DFT (LDA) run on NiTi₂HfSi₄ (Pm, No. 6), -3% (010) biaxial strain finished: density of states within about 0.2 eV of the Fermi level = 0.512 states/eV per atom
PET-MAD-S 1.6+D3(BJ) (machine-learned potential) run on InScN₂ (R3̄m, No. 166) finished: shear modulus (Hill average) = 119.5 GPa, Young's modulus (Hill average) = 299.0 GPa, elastic constant C11 = 396.4 GPa, elastic constant C12 = 113.2 GPa, elastic constant C13 = 100.6 GPa, elastic constant C33 = 384.4 GPa
DFT (PBEsol) run on MoSeTe, two-dimensional crystal, in-plane εxx = εyy = -2.4% (remark: without LO-TO splitting) finished: top optical phonon = 332 cm-1
DFT (PBEsol) run on Ti2Ta2NbIr5 (P4/mmm) finished: volume = 15 Å³/atom
DFT (PBE) run on gamma-CuTi finished: resistivity times mean free path, ρλ (in the basal plane) = 9.899 10⁻¹⁶ Ω m², resistivity times mean free path, ρλ (along c) = 14.15 10⁻¹⁶ Ω m²
DFT (PBEsol) run on Cs6Cl5Br (Cmmm) finished: volume = 34 Å³/atom
revPBE run on LaFeSe3 (Pm-3m) finished: net moment = 0.6 μB/atom
DFT (PBEsol) run on Ni₂Pt₂Co (Imm2, No. 44) finished: density of states within about 0.2 eV of the Fermi level = 1.296 states/eV per atom, spin polarisation near the Fermi level = -63.70 %, largest spin moment on one atom = 1.857 μB
DFT (PBE) run on Fe2PtNi (P2/m) finished: lattice constant a = 4.471 Å, lattice constant b = 2.663 Å, lattice constant c = 4.528 Å, density = 11.87 g/cm³, mean distance to the nearest neighbour = 2.602 Å, β of the conventional cell = 108.5 °
MACE-MPA-0 (machine-learned potential) run on ZnCaO₂ (P6̄m2, No. 187) finished: bulk modulus = 100 GPa
DFT (PBE) run on AgO₂ (Fd3̄m, No. 227) finished: density = 4.912 g/cm³, mean distance to the nearest neighbour = 2.107 Å, lattice constant a = 9.112 Å, mean distance from the Ag site to its 6 nearest neighbours = 2.107 Å
PET-OMat-S (machine-learned potential) run on orthorhombic TiBaO₃ finished: lowest optical phonon at the zone centre (negative if imaginary) = 39.96 cm⁻¹
DFT (PBE) run on FeCaOS (Cmc2₁, No. 36), under an applied pressure of 2 GPa finished: volume = 16 Å³/atom; vs experiment: FeCaOS (P63mc) at ambient pressure: volume 17.29 Å³/atom (293 K, diffraction)
PET-MAD-S 1.6 (machine-learned potential) run on Be (P6₃/mmc, No. 194), -1.6% (0001) biaxial strain finished: energy relative to the unstrained cell = 4.196 meV/atom, mean in-plane stress, positive in tension = -5.383 GPa
DFT (PBE) run on Al₄ZnMgO₈ (Cm, No. 8), +1.5% (001) biaxial strain finished: volume = 10 Å³/atom
DFT (PBE) run on VAlO₄ (I4̄m2, No. 119) (remark: doubtful) finished: mean electron mass = 0.44 m_e